DFT results

When cubic TaRu4Au (F-43m, No. 216) (keeping the TaFe4Au lattice) is calculated with r2SCAN meta-GGA, the bulk modulus B0 is 466 GPa.
When rhombohedral Mg3La2O6 (R3m, No. 160) is calculated with SevenNet-l3i5 (machine-learned potential) (remark: doubtful: the cell is unstable against strain in DFT), the Hill shear modulus is 28.27 GPa, the Young's modulus (Voigt–Reuss–Hill average) is 77.12 GPa, the stiffness matrix element C11 is 134.2 GPa, the stiffness matrix element C12 is 77.96 GPa, the stiffness matrix element C13 is 68.56 GPa and the stiffness matrix element C33 is 152.6 GPa.
When tetragonal Fe6InSb (P4/mmm, No. 123) is calculated with HSE06 hybrid DFT (remark: doubtful), the V/N is 15 Å³/atom.
We ran r2SCAN+rVV10 on hexagonal MoO3 (P6/mmm, No. 191) and found that its V/N is 11 Å³/atom. Measurements on MoO3 (Pnma) find a volume of 12.69 Å³/atom (diffraction).
When orthorhombic Ru3RhAl4 (Cmmm, No. 65) is calculated with DFT-LDA, the N(E) within ~0.2 eV of EF is 0.631 states/eV per atom.
We ran HSE06 hybrid DFT on infinite-layer SrCuO2 (P4/mmm) (-1.2% biaxial strain in the (100) plane) and found that its theoretical VBM–CBM gap is 0.0 eV. In experiments on unstrained SrCuO2 (phase not stated), the optical gap is 1.8 eV (charge-transfer gap).
When tetragonal Ni4Te3SO4 (I4mm, No. 107) (FM state) is calculated with DFT (PBEsol), the E_form is -0.4 eV/atom.
We ran DFT-LDA on rhombohedral ZrIrNiSn (R3m, No. 160) (ε_[11-20] = +2.4%, uniaxial) and found that its theoretical VBM–CBM gap is 0.0 eV.